First-principles data

r²SCAN+D4 predicts that A15 Ti3Au (remark: in its own antiferromagnetic order) has a magnetization M of 0.0 μB per atom. DFT (PBEsol) predicts that A15 V3Ga [Pm-3n] has a magnetization M of 0.1 μB per atom. OFR2 predicts that tetragonal USi2 (remark: in its own antiferromagnetic order) has a magnetization M of 0.0 μB per atom. revPBE+D3 gives Co2FeGa [Fm-3m] a magnetization M of 1.3 μB per atom. In the lab, it shows a saturation moment per atom of 1.3 μB (low temperature compared to Tc, SQUID magnetometry). LAK gives orthorhombic TiOCl [Pmmn] (remark: in its own antiferromagnetic order) a magnetization M of 0.0 μB per atom. revPBE+D3 gives A15 Ti3Ir [Pm-3n] a magnetization M of 0.0 μB per atom. B3LYP gives tetragonal La5Si3 [I4/mcm] a magnetization M of 0.0 μB per atom. revPBE+D3 predicts that ilmenite-type NiTiO3 (remark: D3 may have made this false; in its own antiferromagnetic order) has a magnetization M of 0.0 μB per atom. Experiment gives NiTiO3 (R-3) a saturation moment per atom of 0.446 μB (in a saturating field, 1.5 K, pulsed-field magnetisation). r²SCAN+D3 predicts that inverse spinel Fe3O4 (remark: D3 may have made this false) has a magnetization M of 0.6 μB per atom. When it is measured, the saturation moment per atom is 0.586 μB (magnetite, 0 K). DFT-LDA gives srebrodolskite (Ca2Fe2O5) (remark: in its own antiferromagnetic order) a magnetization M of 0.0 μB per atom. r²SCAN0 predicts that Heusler Ni2TiIn has a magnetization M of 0.3 μB per atom. revPBE predicts that hexagonal PbTaSe2 [P-6m2] has a magnetization M of 0.0 μB per atom.